Computed values

- CoPtRuO6 [No. 163]: r2SCAN+U magnetic moment 0.05 μ_B/atom
- Ni4Rh3Ir4 [No. 71]: r²SCAN magnetic moment 0.00 μ_B/atom
- Sr2Ca6IrPd [No. 225]: r²SCAN magnetic moment 0.13 μ_B/atom
- Na4IrO5 [No. 2]: r²SCAN magnetic moment 0.00 μ_B/atom
- pyroxene SrCoGe2O6: r2SCAN+U magnetic moment 0.00 μ_B/atom
- Ba3CaLa2Cu6O13 [No. 8]: r²SCAN magnetic moment 0.00 μ_B/atom
- NiRuRh6 [P4/mmm]: r²SCAN magnetic moment 0.00 μ_B/atom
- Sr2AmNbO6 [No. 14]: r²SCAN magnetic moment 0.60 μ_B/atom
- CrRuIr2 [No. 25]: r²SCAN magnetic moment 0.00 μ_B/atom
- BaTi6O12 [No. 12]: r2SCAN+U magnetic moment 0.11 μ_B/atom
- Ba3Sr6Zn [No. 164]: r²SCAN magnetic moment 0.00 μ_B/atom
- Cr2O5 [No. 2]: r2SCAN+U+rVV10 magnetic moment 0.00 μ_B/atom
- MgNi6Sn [No. 187]: r²SCAN magnetic moment 0.00 μ_B/atom
- UAuSn [No. 194]: r²SCAN magnetic moment 0.00 μ_B/atom
- NbCrMn4 [No. 216]: r²SCAN magnetic moment 0.00 μ_B/atom
- MnNbVO6 [No. 11]: r2SCAN+U magnetic moment 0.00 μ_B/atom
- La6IrAg2 [No. 14]: r²SCAN magnetic moment 0.12 μ_B/atom
- Hg3PaSe2F6 [No. 12]: r2SCAN+rVV10 magnetic moment 0.00 μ_B/atom
- MgMn4O8 [No. 7]: r2SCAN+U magnetic moment 0.23 μ_B/atom
- SrCuZn2F8 [No. 65]: r2SCAN+U magnetic moment 0.08 μ_B/atom
- La2MnSnSe5 [No. 36]: r2SCAN+rVV10 magnetic moment 0.00 μ_B/atom
- YbTaO4 [C2/c]: r²SCAN magnetic moment 0.17 μ_B/atom [experimental value: YbTaO4 (M' monoclinic, P2/c): saturation moment per atom 0.249 μB (powder, isothermal magnetization up to 14 T)]
- K3PuSb2Se6 [No. 12]: r2SCAN+rVV10 magnetic moment 0.00 μ_B/atom
- AcCuIrO5 [No. 2]: r²SCAN magnetic moment 0.00 μ_B/atom